Simulation summary

crystal & space group & case & measured & theory & remark & result \\
\hline
HfZrTi₂Si₈ & Amm2 & -1% biaxial strain in the (001) plane & - & r2SCAN meta-GGA & - & density of states within about 0.4 eV of the Fermi level 0.236 states/eV per atom; energy relative to the unstrained cell 3.234 meV/atom; mean in-plane stress, positive in tension -3.356 GPa \\
ordered In₀.₅Ga₀.₅Sb & P3m1 & - & - & r2SCAN+rVV10 & - & lowest optical phonon at the zone centre (negative if imaginary) 32.76 cm⁻¹ \\
Mn₂Co₂N & Cmmm & - & - & r2SCAN meta-GGA & - & net moment 1.65 μB per atom \\
ordered Zr₀.₅Ti₀.₅N & P6̄m2 & +1.5% biaxial strain in the (0001) plane & - & PET-MAD-S 1.6 (machine-learned potential) & - & volume 11.1 Å³ per atom \\
HfIn & Pm3̄m & - & - & r2SCAN meta-GGA & - & density of states within about 0.2 eV of the Fermi level 1.106 states/eV per atom; mean Fermi velocity 4.194 10⁵ m/s \\
Ga4Se3S & P3m1 & +2% biaxial strain in the (0001) plane, other dimensions held & - & HSEsol & - & computed band gap 1.28 eV \\
CaCdSn₂ & P4/mmm & - & - & revTPSS & - & density of states within about 0.2 eV of the Fermi level 0.387 states/eV per atom \\
Sr2YInSe5 & Cmc21 & on the lattice of Ba2YInSe5 & - & DFT-LDA & - & hole mass (harmonic mean over directions) 0.574 m_e \\
Ge₅Si₉ & R3m & - & - & rSCAN & doubtful: it includes the strain energy of another functional's geometry & energy of formation 0.02 eV per atom \\
zinc blende copper(I) chloride & - & +4.5% uniaxial strain along [110] & unstrained CuCl (F-43m): band gap 3.5 eV (direct) & DFT (PBEsol) & - & computed smallest direct gap 0.500 eV \\
TaTiPd₂Si₄ & Pm & at 5 GPa & - & r2SCAN meta-GGA & - & density of states within about 0.2 eV of the Fermi level 0.345 states/eV per atom \\
Ga₅AlN₆ & P3m1 & - & - & SevenNet-l3i5 (machine-learned potential) & - & volume 11.5 Å³ per atom \\
Au₂CuSn₃ & P3̄m1 & +2% uniaxial strain along [1-100] & - & PBE+D3(BJ) & - & computed band gap 0.00 eV \\
molybdenum disulphide & - & ultrathin sheet, +1.2% biaxial strain in its plane & - & PET-OMat-S (machine-learned potential) & without LO-TO splitting & top optical phonon 455 cm⁻¹ \\
NbTaV₂Si₄ & Pmmm & - & - & DFT (PBEsol) & - & energy of formation -0.34 eV per atom \\
B1 scandium nitride & - & +2% biaxial strain in the (001) plane & - & revTPSS & - & lowest optical phonon at the zone centre (negative if imaginary) 260.9 cm⁻¹ \\
NaBiF6 & R-3 & - & - & PBE0@PBE & - & computed band gap 6.04 eV \\
antifluorite potassium hexachlorostannate & - & -1% uniaxial strain along [111] & unstrained K2SnCl6 (Fm-3m): volume 27.64 Å³/atom (diffraction) & PET-OMat-S (machine-learned potential) & - & volume 29.8 Å³ per atom \\
AlB3N3P & Pmm2 & - & - & DFT-LDA & - & density of states within about 0.2 eV of the Fermi level 0.217 states/eV per atom \\
HfMoN₂ & P3m1 & -2.4% biaxial strain in the (0001) plane, other dimensions held & - & DFT (PBEsol) & - & density of states within about 0.4 eV of the Fermi level 0.329 states/eV per atom; energy relative to the unstrained cell 28.20 meV/atom; mean in-plane stress, positive in tension -18.38 GPa \\
B2 ruthenium aluminide & Pm3̄m & - & - & r2SCAN meta-GGA & without LO-TO splitting & top optical phonon 323 cm⁻¹ \\
ScCoSi & Pnma & - & - & CHGNet 0.3.0 (machine-learned potential) & - & volume 14.6 Å³ per atom \\
β-Ti3Au & Pm-3n & -1% biaxial strain in the (001) plane & - & DFT (PBEsol) & - & density of states within about 0.2 eV of the Fermi level 0.924 states/eV per atom; energy relative to the unstrained cell 3.666 meV/atom; mean in-plane stress, positive in tension -3.282 GPa \\
LiSb₂NbO₆ & P4mm & - & - & DFT (PBE) & - & hole mass (harmonic mean over directions) 1.024 m_e \\
antiperovskite Mn3ZnC & Pm-3m & spins alternating (111) planes & Mn3ZnC (perovskite, Pm-3m): saturation moment per atom 0.948 μB (printed per Mn atom) & LAK & - & net moment 0.00 μB per atom \\
Fe₃NiP₄ & Pm & +3% uniaxial strain along [100], other dimensions held & - & PET-OMAD-S (machine-learned potential) & - & energy relative to the unstrained cell 11.20 meV/atom; uniaxial stress, positive in tension 10.21 GPa \\
ScInO₃ & P6₃/mmc & at 6 GPa & - & DFT (PBEsol) & - & volume 12.4 Å³ per atom \\
Na₂HfMoO₆ & R3 & - & - & PET-OMAD-S (machine-learned potential) & - & bulk modulus 124 GPa \\
rock salt gallium nitride & - & -4.5% biaxial strain in the (001) plane & unstrained GaN (P63mc): density 6.15 g/cm³ (298 K) & DFT (PBE) & - & density 7.427 g/cm³; mean distance to the nearest neighbour 2.041 Å; shortest distance from Ga to its first shell of neighbours 2.041 Å; longest distance from Ga to its first shell of neighbours 2.248 Å; strain normal to the (001) plane 5.212 % \\
AlInO₃ & R3c & at 15 GPa & - & DFT (PBE) & - & change in volume -7.679 % \\
Sn3S2Se & C2/c & - & - & r2SCAN meta-GGA & doubtful: it includes the strain energy of another functional's geometry & energy relative to the Immm order -0.746 meV/atom \\
ordered W₀.₅Mo₀.₅S₂ & - & ultrathin sheet, +2% uniaxial strain in its plane, at right angles to a shortest lattice vector, other dimensions held & - & r2SCAN meta-GGA & - & ionization potential 5.92 eV \\